Simulation summary

compound & symmetry & system & method & remark & result & measured \\
\hline
Ac2SH4 & R-3m & - & DD-r2SCANH & - & calculated widest gap near the Fermi level 4.045 eV; calculated gap between filled and empty levels 4.045 eV & - \\
ordered Cd$_{0.25}$Hg$_{0.125}$Zn$_{0.625}$S & Cm & P atom occupying a S lattice site (site 8 of 8), 6.25% P-doped & HSE06 & - & calculated widest gap near the Fermi level 1.866 eV; calculated gap between filled and empty levels 0.000 eV & - \\
black ZnP$_{2}$ & - & Br atom occupying a Zn lattice site (site 1 of 2), 1 out of 16 & sX-LDA & - & calculated widest gap near the Fermi level 0.909 eV; calculated gap between filled and empty levels 0.000 eV & undoped ZnP2 (beta, monoclinic, P21/c): band gap 1.6 eV (exciton optical spectroscopy) \\
3R-GaSe & - & Mo atom occupying a Se lattice site (site 2 of 2), 1 out of 14 & B1WC & doubtful & calculated widest gap near the Fermi level 0.900 eV; calculated gap between filled and empty levels 0.900 eV & undoped GaSe (R3m): band gap 2.01 eV (295 K, photoluminescence peak) \\
Ca$_{2}$AuO$_{2}$Br & R$\bar{3}$m & neutral vacant Au site, cell size N$_{atoms}$ = 24 & DD-r2SCANH & - & calculated widest gap near the Fermi level 3.036 eV; calculated gap between filled and empty levels 0.690 eV; net spin moment of the cell 1 μB; largest spin moment on one atom 0.511 μB & - \\
Sb6S2Se4Te3 & P1 & neutral Se vacancy (site 1 of 4), 30-atom cell & HSE06+D3(BJ) & - & calculated widest gap near the Fermi level 0.738 eV; calculated gap between filled and empty levels 0.738 eV & - \\
Zn$_{2}$CdTe$_{3}$ & Cmc2$_{1}$ & - & GW (G0W0@r2SCAN) & - & calculated widest gap near the Fermi level 2.092 eV; calculated gap between filled and empty levels 2.092 eV & - \\
Ruddlesden–Popper Sr$_{3}$Ti$_{2}$O$_{7}$ & - & Ni atom occupying a Ti lattice site, 1 out of 4 & r2SCAN & - & calculated widest gap near the Fermi level 0.610 eV; calculated gap between filled and empty levels 0.527 eV & undoped Sr3Ti2O7 (I4/mmm): band gap 3.44 eV (powder, 295 K, diffuse reflectance) \\